Computed values

DFT-PBE predicts that a (100)-oriented Mg4PdZn surface [C2/m] (5.0-Å-thick slab) has a mean nearest-neighbour distance of 2.793 angstrom, a separation of the film's two opposite outermost atomic planes of 3.111 angstrom and a minimum atomic pair distance r_min of 2.778 angstrom.
DFT-PBEsol gives a H_i⁰ center in cubic VC (32-atom cell, V-rich growth conditions) an E_form of 1.49 eV.
PBEsol+D3(BJ) gives a (11-20)-oriented Al2CS surface [R3m] (5.2-Å-thick slab) an ionization energy of 4.46 eV.
DFT-PBE gives the (0001) surface of β-Sn3N4 [P63/m] (6.9 Å film) (remark: doubtful: it includes the strain energy of another functional's geometry) a surface energy per unit area of 1.31 J/m^2.
PBE0 predicts that GeC [R-3m] has a computed VBM–CBM gap of 1.83 eV.
r2SCAN+rVV10 gives argutite (GeO2) a computed maximum bandgap in the neighbourhood of the Fermi energy of 2.172 eV and a computed E_gap (HOMO-LUMO) of 2.172 eV. In the lab, GeO2 (P42/mnm) shows a band gap of 4.68 eV (rutile, 10 K, optical absorption).
DFT-PBEsol predicts that a (11-20)-oriented ordered In0.5Ga0.5As surface [P3m1] (10.3-Å-thick slab) has an electron affinity of 4.08 eV.
PBE+D3 gives LuInGaAlO6 [Cm] a computed VBM–CBM gap of 2.02 eV.
MACE-MPA-0 (machine-learned potential) predicts that a Sb_Te center (site 5 of 5) in Cd5HgSTe5 [P3m1] (1 out of 15) has a substitutional energy of 1.17 eV.
PET-OMat-S (machine-learned potential) gives the (100) surface of PdNiSi2 [Pmn21] (8.5 Å film) a surface energy per unit area of 1.36 J/m^2.
DFT-PBE gives Ta3Si2Ge4 [C2] (remark: doubtful: it includes the strain energy of another functional's geometry) a formation energy from the elements of -0.27 eV per atom.
DFT-PBEsol gives a (100)-oriented ordered Sc0.6Al0.4N surface [C2/m] (4.4-Å-thick slab) a mean nearest-neighbour distance of 1.950 angstrom, a separation of the film's two opposite outermost atomic planes of 3.216 angstrom and a minimum atomic pair distance r_min of 1.830 angstrom.
DFT-PBEsol gives a (10-11)-oriented Al3Ni2 surface [R-3m] (7.1-Å-thick slab) an average DOS within approximately ±0.2 eV of the Fermi level of 0.608 states/eV per atom.
rev-vdW-DF2 predicts that an O_P center (site 1 of 2) in BP [P3m1] (1 out of 18) has a lattice parameter along the a axis of 3.174 angstrom, a cell parameter along the c axis of 7.083 angstrom, an average distance from the dopant site to its 3 nearest neighbors of 1.596 angstrom and a relative change in mean atomic volume of -3.049 %.
PET-OMat-S (machine-learned potential) predicts that a V_B⁰ center in Cu4BN2Cl [P4/mmm] (32-atom supercell, referenced to the pure elements) has an E_form of 1.56 eV.
PW91 predicts that alpha-V2O5 [Pmmn] (remark: doubtful: it includes the strain energy of another functional's geometry) has a formation energy from the elements of -2.40 eV per atom. In the lab, V2O5 (Pmmn) shows a formation enthalpy of -1551 kJ/mol (orthorhombic, 298 K).